How well do first-principles methods describe C18H12 (P21/c)?

Volume: calculated: r2SCAN+rVV10 9.53 Å³/atom | expt.: 10.26 Å³/atom (295 K, diffraction)